In the lab, InP (F-43m) shows a band gap of 1.34 eV (zinc blende, 300 K). Within PBE, zinc-blende InP (F-43m) is found to have a computed band-gap energy of 0.46 eV.
Within GFN1-xTB (tight binding), Mo1 S4 W1 (P-6m2, hexagonal) (-3% equibiaxial strain in (0001)) (remark: doubtful: it relaxed to a cell whose proportions differ from the given one's by over 8%) is found to have a strain-induced change in total energy of 22.04 meV atom⁻¹ and an avg. in-plane stress (+ = tension) of -7.164 GPa.
Within PET-OMAD-S+D3(BJ) (machine-learned potential), Hf1 Se4 Zr1 (P-3m1, trigonal) (+2.4% shear, axes [1-100] and [11-20]) is found to have a strain-induced change in total energy of 1.644 meV atom⁻¹ and a tangential stress of 1.002 GPa.
Within r²SCAN, P4 Si2 Sr3 (C2/c, monoclinic) is found to have an average first-shell bond length around the P site of 2.277 angstrom.
In experiments on La2Al2O6 (R-3c), the formation enthalpy is -3588 kJ/mol (298 K). LaAlO3 (P3m1) was studied in r²SCAN (remark: doubtful: it includes the strain energy of another functional's geometry), where its formation energy from the elements equals -3.03 eV atom⁻¹.
Within PET-OMAD-S (machine-learned potential), Ge2 N4 Si1 (R3m, rhombohedral) (+4.5% equibiaxial strain in (11-20)) is found to have a strain-induced change in total energy of 65.86 meV atom⁻¹ and an avg. in-plane stress (+ = tension) of 23.17 GPa.
Within PBE+D3(BJ), W3MoSe8 (Pmm2) is found to have a unit-cell parameter a of 3.280 angstrom, a b lattice parameter of 12.77 angstrom, a unit cell dimension c of 5.682 angstrom, a calculated density of 8.924 g/cm³ and a mean distance to the closest neighbouring atom of 2.533 angstrom.
Within PBE, Ba1 O6 Pb1 Sn2 (P4/mmm, tetragonal) (uniaxial strain ∥ [110]: -1%) is found to have a unit-cell parameter a of 4.144 angstrom, a unit cell dimension c of 8.329 angstrom, a calculated density of 7.872 g/cm³, a mean distance to the closest neighbouring atom of 2.239 angstrom, a smallest first-neighbour distance of tin of 2.059 angstrom and a longest Sn bond length in the first coordination shell of 2.106 angstrom.
Within PBE, Ba2 Hf1 O6 Pb1 (P4/mmm, tetragonal) is found to have a mean atomic volume of 15.6 Å³/atom.
Experiment gives AgInTe2 (I-42d) a bulk modulus of 34.01 GPa (powder). silver indium telluride (R3m, rhombohedral) was studied in MACE-MPA-0 (machine-learned potential), where its B<sub>0</sub> equals 34 GPa.
In3GaP4 (P-4m2) (+1.6% biaxial strain in the (001) plane, other dimensions held) was studied in PBE, where its lowest optical phonon frequency at Γ (imaginary shown as negative) equals 62.36 cm-1.
Cd1 Ge2 O6 Zn1 (R3, rhombohedral) (lattice parameters set to CdZnHf<sub>2</sub>O<sub>6</sub> values) was studied in PBEsol, where its computed band-gap energy equals 0.81 eV.